First-principles data

Fe4Co3Ni (space group I4/mmm) was studied in PBEsol+DMFT, where its long-time d-shell moment in the paramagnet (maximum over sites) equals 2.307 μB and its largest equal-time local magnetic moment of any d shell equals 2.609 μB.

Within HSE12s, Ag8 F6 S1 (space group #148) is found to have a calculated electronic band gap of 1.25 eV.

Within WC, intermetallic HfAu<sub>2</sub> (space group #139) (9 GPa) is found to have a calculated electronic band gap of 0.00 eV.

the aluminum gallium arsenide AlGa<sub>6</sub>As<sub>7</sub> (space group #160) was studied in r2SCAN meta-GGA, where its heat of formation equals -0.48 eV atom⁻¹.

WMo (space group Cmm2) (+3% biaxial strain in the (001) plane, other dimensions held) was studied in EAM (force field), where its ΔE vs. the undeformed cell equals 54.92 meV per atom and its average in-plane stress (σ<sub>xx</sub> + σ<sub>yy</sub>)/2 (tensile > 0) equals 17.30 GPa.

Within DFT (PBEsol), intermetallic RhCu<sub>11</sub> (space group #12) is found to have a heat of formation of 0.01 eV atom⁻¹.

Within PET-OMat-S (machine-learned potential), RhAu8 (space group I4/mmm) (-3% uniaxial strain along [001]) is found to have a V/N of 17.5 Å^3/atom.

Within r2SCAN meta-GGA, intermetallic Nb<sub>5</sub>Fe (space group #123) is found to have a V/N of 16.9 Å^3/atom.

arsenic monoselenide (space group #36) (4.5 GPa) was studied in DFT-LDA, where its D(E) averaged from about 0.4 eV below to about 0.4 eV above E<sub>F</sub> equals 0.357 states/eV per atom.

intermetallic Y<sub>3</sub>Zn<sub>2</sub>Ga (space group #164) ((0001) plane strained biaxially by +1.6%) was studied in r2SCAN meta-GGA, where its lattice parameter a equals 5.123 Å, its lattice constant c equals 6.146 Å, its D<sub>calc</sub> equals 5.555 g/cc, its average nearest-neighbour interatomic distance equals 3.022 Å, its shortest bond length from Y to its first coordination sphere equals 2.997 Å and its maximum first-shell Y–neighbour separation r<sub>max</sub> equals 3.604 Å.

the rubidium magnesium antimonide RbMg<sub>4</sub>Sb<sub>3</sub> (space group #123) (ε_[001] = -1%, uniaxial) was studied in DFT (PBEsol), where its conduction-band effective mass equals 0.36 mₑ.

intermetallic FeCoAl<sub>2</sub> (space group #123) was studied in SevenNet-0 (machine-learned potential), where its heat of formation equals -0.53 eV atom⁻¹.

Within WC, intermetallic Ti<sub>2</sub>PtAl<sub>3</sub> (space group #194) is found to have a total magnetic moment per atom of 0.17 Bohr magnetons per atom.

Within HSE06 hybrid DFT, the magnesium cadmium zinc sulfide MgCd<sub>6</sub>ZnS<sub>8</sub> (space group #111) (1 GPa) is found to have a lattice parameter a of 5.767 Å, a lattice constant c of 11.54 Å, a D<sub>calc</sub> of 4.414 g/cc, an average nearest-neighbour interatomic distance of 2.450 Å, a shortest bond length from S to its first coordination sphere of 2.359 Å and a maximum first-shell S–neighbour separation r<sub>max</sub> of 2.536 Å.

Within PBEsol+DMFT, Fe1 Mn1 O8 Sb2 (space group #65) is found to have a calculated electronic band gap of 1.52 eV.

intermetallic MnFe<sub>8</sub>Co<sub>3</sub>Pt<sub>4</sub> (space group #99) was studied in HSE06 hybrid DFT, where its calculated electronic band gap equals 0.00 eV.

Cd3 S3 Te1 Zn1 (space group #156) (ε_[11-20] = -1%, uniaxial) was studied in DFT (PBEsol), where its V/N equals 25.4 Å^3/atom.

Pt2Ni3B2 (space group C2/m) was studied in DFT (PBEsol), where its V/N equals 10.3 Å^3/atom.

Within HSE06 hybrid DFT, the strontium lead titanium oxide Sr<sub>2</sub>PbTiO<sub>6</sub> (space group #99) is found to have a calculated electronic band gap of 2.16 eV.

intermetallic Ru<sub>6</sub>Pd<sub>5</sub>Ni (space group #71) was studied in r2SCAN meta-GGA, where its heat of formation equals 0.29 eV atom⁻¹.

Within DFT (PBEsol), PtAg (space group R-3m) (at 5 GPa) is found to have a V/N of 15.2 Å^3/atom.

B1 Mg2 N3 Zn1 (space group #194) was studied in DFT (PBEsol), where its K<sub>0</sub> equals 117 GPa.

fcc nickel was studied in r2SCAN+SOC, where its D(E) averaged from about 0.2 eV below to about 0.2 eV above E<sub>F</sub> equals 1.292 states/eV per atom, its largest on-site spin moment equals 0.734 μB and its maximum absolute local orbital moment equals 0.049 μB. Experimentally, it has an ordered moment of 0.6 μB (for Ni, reduced to saturation at 0 K).

L10 CoPt (space group #123) (ε_[001] = -0.5%, uniaxial) was studied in r2SCAN meta-GGA, where its D(E) averaged from about 0.2 eV below to about 0.2 eV above E<sub>F</sub> equals 0.761 states/eV per atom, its avg. Fermi velocity v<sub>F</sub> equals 4.472 10⁵ m/s, its spin polarization near the Fermi level equals -61.50 %, its largest on-site spin moment equals 2.164 μB, its ΔE vs. the undeformed cell equals 0.275 meV per atom and its axial stress under uniaxial loading (tensile positive) equals -1.224 GPa. Experiment gives CoPt (P4/mmm) an ordered moment of 1.7 μB (for Co, on a powder).

dhcp aluminium (space group #194) was studied in DFT (PBEsol), where its V/N equals 16.3 Å^3/atom. In the lab, Al (Fm-3m) shows a volume of 16.41 Å³/atom (diffraction).

the zirconium ruthenium silicide ZrRuSi (space group #62) (ε_[001] = -2.4%, uniaxial) was studied in DFT (PBEsol), where its D(E) averaged from about 0.4 eV below to about 0.4 eV above E<sub>F</sub> equals 0.511 states/eV per atom, its ΔE vs. the undeformed cell equals 3.026 meV per atom and its axial stress under uniaxial loading (tensile positive) equals -2.548 GPa.

B1 Ca1 Ge2 Ru2 (space group #123) was studied in PET-OMAD-S (machine-learned potential), where its heat of formation equals -0.50 eV atom⁻¹.

ilmenite-type magnesium metagermanate (R-3 chemical order, 25% hetero-pairs) was studied in r2SCAN meta-GGA, where its calculated electronic band gap equals 4.79 eV. As measured, MgGeO3 (Pbca) has an optical gap of 5.68 eV (polycrystal, 295 K, diffuse reflectance).

Within r2SCAN meta-GGA, Co4 Ge1 Si3 V2 (space group #38) is found to have a total magnetic moment per atom of 0.54 Bohr magnetons per atom.

Within DFT-LDA, CoNiPtSi₃ (space group Pmm2, no. 25) ((100) plane strained biaxially by +1%) is found to have a calculated electronic band gap of 0.00 eV.

intermetallic TiMnCoSn (space group #216) was studied in PET-OMat-S (machine-learned potential), where its lowest zone-centre optic mode frequency (negative when imaginary) equals 218.6 1/cm.

C<sub>6</sub>H<sub>8</sub>FNSe<sub>2</sub> (space group #76) was studied in r2SCAN+D3(BJ) (remark: doubtful: the cell isn't fully relaxed), where its heat of formation equals -0.09 eV atom⁻¹.